We ran MACE-MPA-0 (machine-learned potential) on Mn2TeSe (space group P3m1) and found that its elastic constant C44 is 11.33 GPa.

We ran DFT (PBEsol) on AgIn3As2Se2 (space group P-4m2) (remark: doubtful) and found that its elastic constant C44 is 24.36 GPa, its Poisson's ratio (Hill average) is 0.354, its longitudinal speed of sound in a polycrystal is 3.721 km/s, its transverse speed of sound in a polycrystal is 1.771 km/s and its elastic Debye temperature is 195.8 K.

We ran PET-OMat-S (machine-learned potential) on Cr2N2NbTi (space group No. 99) and found that its elastic constant C44 is 115.7 GPa, its Poisson's ratio (Hill average) is 0.264, its longitudinal speed of sound in a polycrystal is 8.087 km/s, its transverse speed of sound in a polycrystal is 4.577 km/s and its elastic Debye temperature is 682.6 K.

When Al3Ga3PSb5 (space group No. 156) is calculated with PET-MAD-S 1.6 (machine-learned potential), the elastic constant C44 is 28.71 GPa, the Poisson's ratio (Hill average) is 0.256, the Vickers hardness (empirical estimate) is 4.821 GPa, the longitudinal speed of sound in a polycrystal is 4.570 km/s, the transverse speed of sound in a polycrystal is 2.618 km/s and the elastic Debye temperature is 286.4 K.

We ran PET-OMAD-S (machine-learned potential) on CSTa2 (space group No. 166) and found that its elastic constant C44 is 66.14 GPa, its Poisson's ratio (Hill average) is 0.349, its longitudinal speed of sound in a polycrystal is 4.840 km/s, its transverse speed of sound in a polycrystal is 2.329 km/s and its elastic Debye temperature is 327.8 K.

We ran PET-OMAD-S (machine-learned potential) on Cd2HgS2Te (space group No. 156) and found that its elastic constant C44 is 11.14 GPa, its Poisson's ratio (Hill average) is 0.378, its longitudinal speed of sound in a polycrystal is 3.358 km/s, its transverse speed of sound in a polycrystal is 1.488 km/s and its elastic Debye temperature is 165.1 K.

We ran DFT (PBEsol) on Si5Sn (space group No. 156) and found that its elastic constant C44 is 43.92 GPa.

When AsSbSe2Te (space group No. 160) is calculated with MACE-MPA-0+D3(BJ) (machine-learned potential), the elastic constant C44 is 25.57 GPa and the Poisson's ratio (Hill average) is 0.318.

We ran PET-OMat-S (machine-learned potential) on C5GeSi4 (space group No. 156) and found that its elastic constant C44 is 148.2 GPa.

When SrPbNb2O6 (space group P4/mmm) is calculated with SevenNet-l3i5 (machine-learned potential), the elastic constant C44 is 40.25 GPa, the Poisson's ratio (Hill average) is 0.325, the longitudinal speed of sound in a polycrystal is 5.955 km/s, the transverse speed of sound in a polycrystal is 3.030 km/s and the elastic Debye temperature is 421.8 K.

When GaN2Y (space group No. 123) is calculated with DFT (PBEsol), the elastic constant C44 is 104.1 GPa.

We ran PET-OMAD-S (machine-learned potential) on Ge9Si (space group No. 119) and found that its elastic constant C44 is 51.25 GPa.

We ran PET-MAD-S 1.6 (machine-learned potential) on Ge3Si2Sn (space group No. 156) and found that its elastic constant C44 is 32.65 GPa, its Poisson's ratio (Hill average) is 0.267, its Vickers hardness (empirical estimate) is 5.568 GPa, its longitudinal speed of sound in a polycrystal is 5.029 km/s, its transverse speed of sound in a polycrystal is 2.837 km/s and its elastic Debye temperature is 327.0 K.

When Bi2Te3 (space group No. 166) is calculated with PET-OMat-S+D3(BJ) (machine-learned potential), the elastic constant C44 is 26.57 GPa and the Poisson's ratio (Hill average) is 0.312. In experiments on it, the C44 is 25 GPa (Brillouin scattering near the c axis).

We ran SCAN on B1 HfN and found that its elastic constant C44 is 125.4 GPa, its Poisson's ratio (Hill average) is 0.258, its longitudinal speed of sound in a polycrystal is 6.058 km/s, its transverse speed of sound in a polycrystal is 3.459 km/s and its elastic Debye temperature is 509.0 K. Measurements on it find a C44 of 150 GPa (295 K, neutron scattering), a Poisson's ratio of 0.25 (cubic) and a Debye temperature of 291 K (NaCl type, 298 K, diffraction, X-ray Debye-Waller factors).

When rock-salt LaS (space group No. 225) is calculated with DFT (PBE), the elastic constant C44 is 19.31 GPa, the Poisson's ratio (Hill average) is 0.307, the longitudinal speed of sound in a polycrystal is 4.873 km/s, the transverse speed of sound in a polycrystal is 2.572 km/s and the elastic Debye temperature is 290.5 K. In experiments on LaS (Fm-3m), the Debye temperature is 276 K (NaCl type, calorimetric, from specific heat at helium temperatures).

When fluorite-type H2Nb (space group No. 225) is calculated with DFT (PBE), the elastic constant C44 is 89.91 GPa, the Poisson's ratio (Hill average) is 0.303, the longitudinal speed of sound in a polycrystal is 6.587 km/s, the transverse speed of sound in a polycrystal is 3.503 km/s and the elastic Debye temperature is 586.4 K.

We ran MACE-MPA-0 (machine-learned potential) on HgPbSTe (space group No. 156) and found that its elastic constant C44 is 5.63 GPa.

We ran PET-MAD-S 1.6+D3(BJ) (machine-learned potential) on N8Si3Zr3 (space group No. 166) and found that its elastic constant C44 is 71.37 GPa, its Poisson's ratio (Hill average) is 0.345, its longitudinal speed of sound in a polycrystal is 8.187 km/s, its transverse speed of sound in a polycrystal is 3.984 km/s and its elastic Debye temperature is 603.1 K.

When B2 ScCd (space group Pm-3m) is calculated with optB88-vdW, the elastic constant C44 is 57.15 GPa, the Poisson's ratio (Hill average) is 0.299, the longitudinal speed of sound in a polycrystal is 4.408 km/s, the transverse speed of sound in a polycrystal is 2.360 km/s and the elastic Debye temperature is 281.0 K.

We ran DFT (PBE) on GeSb (space group No. 225) (constrained to the SnSb lattice) and found that its elastic constant C44 is 13.24 GPa, its Poisson's ratio (Hill average) is 0.178, its longitudinal speed of sound in a polycrystal is 2.890 km/s, its transverse speed of sound in a polycrystal is 1.810 km/s and its elastic Debye temperature is 190.5 K.

We ran PET-OMat-S (machine-learned potential) on Co3IrSi4 (space group No. 146) and found that its elastic constant C44 is 94.70 GPa, its Poisson's ratio (Hill average) is 0.310, its longitudinal speed of sound in a polycrystal is 6.358 km/s, its transverse speed of sound in a polycrystal is 3.334 km/s and its elastic Debye temperature is 490.1 K.

We ran PET-MAD-S 1.6 (machine-learned potential) on SbGa5As6 (space group P31m) and found that its elastic constant C44 is 18.31 GPa, its Poisson's ratio (Hill average) is 0.387, its longitudinal speed of sound in a polycrystal is 3.744 km/s, its transverse speed of sound in a polycrystal is 1.608 km/s and its elastic Debye temperature is 185.7 K.

We ran DFT (PBEsol) on NbNiSi (space group No. 216) and found that its elastic constant C44 is 80.47 GPa, its Poisson's ratio (Hill average) is 0.322, its longitudinal speed of sound in a polycrystal is 6.618 km/s, its transverse speed of sound in a polycrystal is 3.389 km/s and its elastic Debye temperature is 461.0 K.